DFT results

[PET-OMAD-S (machine-learned potential)] monoclinic Zr3GeP in Cm, monoclinic, Cm order with 50% unlike pairs: cell volume per atom = 20 Å³/atom
[LAK] orthorhombic RuPd3Ir2Si3 in Amm2, orthorhombic, on the lattice of RuPd3Ni2Si3: N(E) within ~0.2 eV of E_F = 0.458 states/eV per atom
[PBEsol] Sc5InN6 in P4/mmm: E_form = -1.7 eV atom⁻¹
[v2-sregTM] tetragonal Sr2Au4AgSn3 in P-4m2, tetragonal, +1% biaxial strain in the (001) plane: calculated bandgap energy = 0.0 eV
[r2SCAN] tetragonal AgBGeS4 in I-4, tetragonal: harmonic mean of the directional hole effective masses = 2.169 mₑ, G_VRH = 23.37 GPa, Hill-averaged Young's modulus = 61.79 GPa, elastic stiffness coefficient c11 = 88.25 GPa, elastic stiffness coefficient c12 = 30.62 GPa
[OFR2] hexagonal MnPdNi6 in P-6m2, hexagonal: N(E) within ~0.2 eV of E_F = 1.252 states/eV per atom, spin polarization ratio near the Fermi energy = -71.22 %, largest single-site spin moment (m_max) = 3.483 μ_B
[vdW-DF3-opt1] Hf4TiSSe9 in P3m1: E_form = -1.3 eV atom⁻¹
[r²SCAN+D3(BJ)] trigonal PtSn2Nb2S10 in P-3m1, trigonal, at 4 GPa: volume change = -7.982 %
[rev-vdW-DF2] trigonal AlBNSb in P3m1, trigonal, at 4 GPa: calculated bandgap energy = 0.0 eV
[PBEsol] orthorhombic Hf3Ni4Ge4 in Immm, orthorhombic: N(E) within ~0.4 eV of E_F = 0.399 states/eV per atom
[WC] monoclinic Fe2InGa3Se8 in C2, monoclinic, spins alternating (001) planes: net magnetization = 0.0 μB/atom
[r2SCAN] monoclinic MnPt2Pd8 in C2/m, monoclinic, spins alternating (110) planes: net magnetization = 0.0 μB/atom
[LDA] rhombohedral Co4Sn in R-3m, rhombohedral: cell volume per atom = 12 Å³/atom
[r2SCAN] L21 MnRu2Sb: elastic stiffness coefficient c12 = 154.6 GPa, elastic stiffness coefficient c44 = 123.7 GPa, largest single-site spin moment (m_max) = 3.837 μ_B, Hill-averaged Poisson ratio = 0.284, longitudinal acoustic velocity (polycrystalline average) = 5.816 km s⁻¹, transverse acoustic velocity v_T in polycrystalline form = 3.196 km s⁻¹ [experiment: ordered moment = 4.4 μB (for Mn, neutron diffraction)]
[PET-OMat-S (machine-learned potential)] tetragonal V3Pd2Pt in P4/mmm, tetragonal, +1.6% uniaxial strain along [110]: cell volume per atom = 14 Å³/atom
[HSE06+D3(BJ)] rhombohedral Au2TeBr6 in R-3, rhombohedral: average electron effective mass = 0.44 mₑ